First-principles data

With GFN1-xTB (tight binding), we obtain for spinel ZnGa$_{2}$O$_{4}$ (remark: without LO-TO splitting) a top zone-centre optical mode of 508 cm^-1. In the lab, ZnGa2O4 (Fd-3m) shows a highest zone-centre phonon of 706 cm⁻¹ (powder, Raman).

With DFT-PBEsol, we obtain for cubic RuPdP [#216] (remark: without LO-TO splitting) a top zone-centre optical mode of 334 cm^-1.

Calculations on L12 TiCo$_{3}$ (+1.2% biaxial strain in the (110) plane) with DFT-PBEsol yield a lowest zone-center optical phonon frequency (negative if imaginary) of 178.4 cm^-1.

Calculations on tetragonal AgCuHgSnTe$_{4}$ [#82] (at 4 GPa) with optPBE-vdW yield a cell volume per atom of 31 Å3/atom.